Computed values

K<sub>4</sub>Ge(P<sub>2</sub>S<sub>6</sub>)<sub>2</sub> (C2/c), after r2SCAN+rVV10 structural relaxation by DD-r2SCANH with spin-orbit coupling -> theoretical bandgap 4.01 eV [expt.: K4Ge(P2S6)2 (monoclinic): band gap = 3.0 eV (single crystal)]
rutile-type FeF<sub>2</sub> by HSEsol -> theoretical bandgap 3.44 eV
half-Heusler TiNiSn by LAK -> theoretical bandgap 0.60 eV
pyrite-type OsS<sub>2</sub> (Pa-3), structure from r2SCAN relaxation by DD-r2SCANH (remark: without spin–orbit coupling, which may invert its bands) -> theoretical bandgap 0.51 eV [expt.: optical gap = 2.0 eV (298 K)]
half-Heusler ZrNiSn (F-43m), on the r2SCAN structure by r2SCAN's gap plus its shift to 300 K, by r2SCAN's harmonic phonons, and in part a learned potential's expansion of a structure that it relaxed and DFT didn't -> theoretical bandgap 0.54 eV [expt.: band gap = 0.45 eV (half-Heusler, single crystal, optical reflectivity with Kramers-Kronig analysis)]
RbFeMo<sub>2</sub>O<sub>8</sub> (P-3m1) by optB86b-vdW -> theoretical bandgap 1.10 eV
delta-MoN (P63mc) by optB86b-vdW -> theoretical bandgap 0.00 eV [expt.: band gap = 0 eV (hexagonal, ordered, a metal, no gap)]
rocksalt CaS (Fm-3m) by BLYP -> theoretical bandgap 2.54 eV [expt.: band gap = 4.43 eV (NaCl structure, 2 K, indirect, X-Gamma)]